Q: What does DFT-LDA give for Mn2 Ni1 O3 [P-3m1]?
A: The maximum spin magnetic moment on a single atom is 4.244 μ_B.

Q: What does DFT (PBEsol) give for Ge1 Pb1 [F-43m] ([111] axis strained uniaxially by +1.6%)?
A: The mean density of states in a window of roughly ±0.2 eV centred on E_F is 0.167 states/eV per atom, the mean magnitude of the group velocity on the Fermi surface is 8.093 10⁵ m/s, the strain energy is 1.742 meV atom⁻¹ and the uniaxial stress (+ tensile, − compressive) is 1.162 GPa.

Q: What does GFN1-xTB (tight binding) give for Ge7 Pb1 [Pmm2]?
A: The elastic Debye temperature θ_D is 242.6 K.

Task: estimate the vdW-DF-C09 result for In4Te2SeS [P3m1] (-0.75% biaxial strain in the (0001) plane).
Answer: strain energy 0.781 meV atom⁻¹ and average in-plane normal stress (+ tensile, − compressive) -0.545 GPa

Task: estimate the DFT (PBEsol) result for As1 Ga1 In1 P1 [P3m1].
Answer: heat of formation -0.24 eV per atom

Q: What does PBE0@PBE give for demicheleite-(I) (BiSI) [Pnma] (+3% uniaxial strain along [010], other dimensions held)?
A: The calculated lowest direct band-gap energy E_dir is 3.159 eV.
When unstrained BiSI (Pnma) is measured, the smallest direct gap is 1.63 eV (room-temperature photoluminescence peak).

Q: What does DFT (PBEsol) give for CdHgZnTe3 [Imm2] (remark: doubtful: the gap is so narrow that the bands may be inverted)?
A: The CBM effective mass is 0.02 m₀.

Task: estimate the PBE+U result for Cd1 O3 V1 [Pnma].
Answer: lattice constant a 14.65 Å, cell parameter along the b axis 3.627 Å and c lattice constant 5.356 Å
Experiment gives it a = 14.301, b = 3.598, c = 5.204 Å (diffraction, on the paper's own axes).

Q: What does optB86b-vdW give for N1 Ti1 (-1.5% (001) biaxial strain)?
A: The mean density of states in a window of roughly ±0.2 eV centred on E_F is 0.406 states/eV per atom, the mean magnitude of the group velocity on the Fermi surface is 7.219 10⁵ m/s, the strain energy is 10.53 meV atom⁻¹ and the average in-plane normal stress (+ tensile, − compressive) is -11.63 GPa.

Task: estimate the DFT (PBE) result for Ca1 Mn1 Te2 [C2/m] ([010] axis strained uniaxially by -0.75%).
Answer: volume per atom 28.4 Å3/atom

Q: What does r2SCAN meta-GGA give for Cd5 Hg1 Te6 [Cm]?
A: The volume per atom is 35.3 Å3/atom.

Task: estimate the r2SCAN+rVV10 result for O9 Sr3 Ti1 Zr2 [Cmmm].
Answer: calculated lowest direct band-gap energy E_dir 3.342 eV

Q: What does DFT (PBE) give for filled skutterudite BaFe₄Sb₁₂?
A: The maximum spin magnetic moment on a single atom is 0.580 μ_B.

Task: estimate the DFT (PBEsol) result for Ge2 Sb2 Se2 Te3 [Cm] (-1.2% (001) biaxial strain).
Answer: strain energy 2.991 meV atom⁻¹ and average in-plane normal stress (+ tensile, − compressive) -1.368 GPa

Q: What does DFT (PBE) give for C49 TiSi₂?
A: The volume per atom is 14.3 Å3/atom.
As measured, TiSi2 (Fddd) has a volume of 14.14 Å³/atom (diffraction).

Task: estimate the r2SCAN+SOC result for Zr3Al3C5 [P63/mmc].
Answer: mean density of states in a window of roughly ±0.4 eV centred on E_F 0.086 states/eV per atom

Task: estimate the r2SCAN meta-GGA result for As3 B2 Ga1 [P3m1] (remark: doubtful: the result may have an error that comes from the set-up or the analysis).
Answer: As-site bond distance averaged over the first neighbor shell 2.184 Å

Q: What does DFT (PBE) give for Cu1 O1 [P4₂/mmc] ([001] axis strained uniaxially by -1.2%)?
A: The lattice constant a is 2.968 Å, the c lattice constant is 5.099 Å, the density ρ is 5.881 g/cm3, the average nearest-neighbor distance ⟨d_NN⟩ is 1.956 Å, the shortest O nearest-neighbour distance is 1.956 Å and the largest O–ligand distance in the first coordination shell is 1.956 Å.
When unstrained Cu1 O1 (C2/c) is measured, the density is 6.45 g/cm³ (298 K).

Q: What does DFT (PBE) give for wurtzite AlSb ([11-20], [0001] shear strain component = +1.5%) (remark: doubtful)?
A: The mean high-frequency relative permittivity is 11.81.
As measured, unstrained AlSb (F-43m) has an electronic permittivity of 10.2 (optical dielectric constant).

Q: What does DFT (PBE) give for Pt3 Sn2 Zn3 [Pm] (under uniaxial strain of +1.6% in the [010] direction, other dimensions fixed)?
A: The mean density of states in a window of roughly ±0.2 eV centred on E_F is 0.424 states/eV per atom, the strain energy is 1.393 meV atom⁻¹ and the uniaxial stress (+ tensile, − compressive) is 1.552 GPa.

Task: estimate the r2SCAN meta-GGA result for Mn1 Ni1 P1 [P-62m].
Answer: total magnetic moment per atom 1.05 μB per atom

Q: What does PBE+D3(BJ) give for C1 O8 Si2 Sn1 [C2] (+3% (010) biaxial strain)?
A: The calculated band gap is 2.85 eV.

Task: estimate the DFT (PBEsol) result for ZnSnO3 [R-3] (on the lattice of ZnGeO3).
Answer: elastic modulus C33 340.4 GPa and elastic modulus C44 63.43 GPa

Task: estimate the HSE06@PBE result for SnGeO4 [Cmmm] (+2.4% uniaxial strain along [010]).
Answer: calculated lowest direct band-gap energy E_dir 2.683 eV

Q: What does DFT (PBE) give for Al1 Ga3 In4 N8 [P-4]?
A: The calculated band gap is 0.48 eV.

Q: What does DFT (PBE) give for cubic K2ReBr6 [Fm-3m] (-1% biaxial strain in the (111) plane) (remark: not the ground state)?
A: The total magnetic moment per atom is 0.33 μB per atom.

Q: What does HSE06+D3(BJ) give for InGaO3 [R-3] (+1.6% uniaxial strain along [0001], other dimensions held)?
A: The calculated lowest direct band-gap energy E_dir is 3.444 eV.
In the lab, unstrained InGaO3 (β-Ga2O3 type, C2/m) shows a band gap of 3.3 eV (approximate).

Q: What does r2SCAN meta-GGA give for Al8 As5 Sb3 [Cm] (remark: doubtful: it includes the strain energy of another functional's geometry)?
A: The heat of formation is -0.46 eV per atom.

Task: estimate the HSE06@PBE result for gamma-GaSe [R3m] (remark: doubtful: the step to a band edge, which was taken from another method's bands, may not hold here).
Answer: calculated lowest direct band-gap energy E_dir 1.372 eV
Measurements on GaSe (R3m) find a band gap of 2.0 eV.

Q: What does DFT-LDA give for S3 Se5 Sn3 Zr1 [P3m1] (remark: doubtful: it includes the strain energy of another functional's geometry)?
A: The heat of formation is -0.65 eV per atom.

Task: estimate the HSEsol result for Cu1 F6 Sn1 [P-1].
Answer: maximum spin magnetic moment on a single atom 0.845 μ_B

Q: What does DFT (PBE) give for In1 Mn3 Zn2 [P4/mmm]?
A: The density ρ is 7.644 g/cm3, the average nearest-neighbor distance ⟨d_NN⟩ is 2.674 Å, the lattice constant a is 2.888 Å, the c lattice constant is 10.69 Å and the In-site bond length averaged over the 12 nearest neighbours is 2.872 Å.